First-principles data

OFR2 predicts that L12 Pt$_{3}$Er has a volume of 16.6 Å³ per atom. Experimentally, Pt3Er (Pm-3m) has a volume of 16.63 Å³/atom (diffraction).
revPBE predicts that Heusler GaVMn$_{2}$ (Fm$\bar{3}$m, #225) has an energy of formation of -0.21 eV per atom.
B3LYP gives sinoite (disilicon dinitride oxide) an isotropic shear modulus of 104 GPa, an isotropic Young's modulus of 254 GPa, an isotropic Poisson's ratio of 0.226, an elastic constant C11 of 346 GPa, an elastic constant C12 of 102 GPa and an elastic constant C13 of 66.6 GPa. Experiment gives it a shear modulus of 90.6 GPa (polycrystal, 100% dense, ultrasonic pulse-echo overlap and resonance), a Young's modulus of 220 GPa (ceramic, hot-pressed) and a Poisson's ratio of 0.2 (ceramic, extrapolated to zero porosity, MgO additive, ultrasonic phase comparison).
HSEsol gives NaI (sodium iodide) (Fm$\bar{3}$m, #225) a calculated least direct gap of 4.64 eV. In the lab, NaI (Fm-3m) shows a band gap of 5.8 eV.
revPBE+D3 predicts that austenitic GaMnNi$_{2}$ has a spin moment of Ni of 0.38 μB and a spin moment of Mn of 3.25 μB. In the lab, it shows an ordered moment of 0.24 μB (L2_1, for Ni, extrapolated to 0 K, polarised neutron scattering) and an ordered moment of 2.74 μB (L2_1, for Mn, extrapolated to 0 K, polarised neutron scattering).
PBE+D3 gives α-BeCl2 (Ibam) a volume of 22.2 Å³ per atom. In the lab, it shows a volume of 22.58 Å³/atom (diffraction).
PBE+D3 gives SnMgSrSe$_{4}$ (Fdd2, #43) an energy of formation of -1.10 eV per atom.
rev-vdW-DF2 predicts that AgAsSe$_{2}$ (R$\bar{3}$m, #166) has an energy of formation of -0.08 eV per atom. Experimentally, AgAsSe2 (phase not stated) has a formation enthalpy of -54.4 kJ/mol (298 K, EMF).
DFT-HSE06 gives VLaI$_{5}$O$_{16}$ (P2$_{1}$/c, #14) a net moment of 0.04 μB per atom.
DFT-PBEsol predicts that LuSi (Cmcm) has a lattice constant a of 4.103 Å, a lattice constant b of 10.174 Å and a lattice constant c of 3.726 Å. When it is measured, a = 4.15, c = 3.75 Å (on the paper's own axes).
r²SCANh gives A15 AuZr$_{3}$ a lattice constant a of 5.506 Å. Experimentally, it has a = 5.482 Å (A15).
r²SCANh predicts that CsVO3 (Pbcm) (on the r2SCAN structure) has a calculated band gap of 4.37 eV. When it is measured, the optical gap is 3.4 eV (absorption edge, approximate).
B3LYP predicts that beta-Na2S2 (P63/mmc) has a calculated least direct gap of 2.64 eV.
BEEF-vdW predicts that CuBa$_{2}$TeO$_{6}$ (C2/m, #12) (remark: it relaxed far from the starting structure) has a lattice constant a of 10.780 Å, a lattice constant b of 5.747 Å, a lattice constant c of 10.277 Å and a cell angle β of 105.66 degrees.
BEEF-vdW gives Ni3V2O8 (Cmce) a calculated band gap of 1.15 eV. As measured, Ni3V2O8 (Cmce) has a band gap of 2.35 eV (Kagome staircase, commensurate antiferromagnetic state, single crystal, 1.6 K, optical absorption).
RPBE predicts that D022 TaAl3 (I4/mmm) has a lattice constant a of 3.883 Å and a lattice constant c of 8.614 Å. Experiment gives TaAl3 (I4/mmm) a = 5.433 Å (D0_22, enlarged cell, a is sqrt2 times conventional).